DFT results

| Compound | Symmetry | System | Theory | Remark | Result | experimental value |
|---|---|---|---|---|---|---|
| monoclinic manganese vanadium selenide MnVSe₃ | Pm, no. 6 | neutral Se-site vacancy (v_{Se}) (next to 3 Mn and 1 V), 30 atoms/cell | mBEEF | - | largest atomic spin magnetic moment 4.257 Bohr magnetons | - |
| Ba2NiF6 | P-3m1 | (0001) surface, 9.0 Å film | DFT-PBEsol | - | largest atomic spin magnetic moment 1.644 Bohr magnetons | - |
| tetragonal cerium iridium germanide CeIrGe₃ | I4mm, no. 107 | Al-on-Ge substitution (Al_{Ge}) (4-fold site), 1 out of 15 | DFT-PBEsol | - | largest atomic spin magnetic moment 0.450 Bohr magnetons; density of states N(E) averaged over approximately EF ± 0.4 eV 1.959 states/eV per atom; spin polarization P close to the Fermi level 44.76 % | - |
| cubic titanium iridium cobalt silicide TiIrCoSi | F-43m, no. 216 | - | vdW-DF-C09 | not the ground state | largest atomic spin magnetic moment 1.420 Bohr magnetons | - |
| hexagonal nickel chloride NiCl₂ | P6₃mc, no. 186 | 2D sheet, 1 layer thick | DFT-HSE06 | - | largest atomic spin magnetic moment 1.604 Bohr magnetons | - |
| orthorhombic cesium uranium titanium telluride CsUTiTe₅ | Pmma, no. 51 | - | DFT-HSE06 | - | largest atomic spin magnetic moment 2.097 Bohr magnetons | - |
| LiYbO2 | - | (001) film, about 7 Å thick, with Fe for the outermost Yb | DFT-r2SCAN | 4f moments left out | largest atomic spin magnetic moment 4.058 Bohr magnetons | - |
| ScInMnSe3 | Cmcm | (110) surface, 7.4 Å film | HISS | not the ground state | largest atomic spin magnetic moment 4.396 Bohr magnetons | - |
| tetragonal KHBr₂ | I4/mcm, no. 140 | Se-on-Br substitution (Se_{Br}), 1 out of 16 | DFT-PBEsol | doubtful: two programs disagree under PBEsol | largest atomic spin magnetic moment 0.133 Bohr magnetons | - |
| σ-Ni₂P₂O₇ | - | - | DFT-HSE06 | not the ground state | largest atomic spin magnetic moment 1.783 Bohr magnetons | - |
| cubic cesium indium chromium iodide Cs₂InCrI₆ | Fm-3m, no. 225 | - | mBEEF | not the ground state | largest atomic spin magnetic moment 3.299 Bohr magnetons | - |
| monoclinic MnGeO₃ | - | - | DFT-PBEsol | not the ground state | largest atomic spin magnetic moment 4.242 Bohr magnetons | ordered moment = 4.29 μB (for Mn, 4 K, neutron powder diffraction) |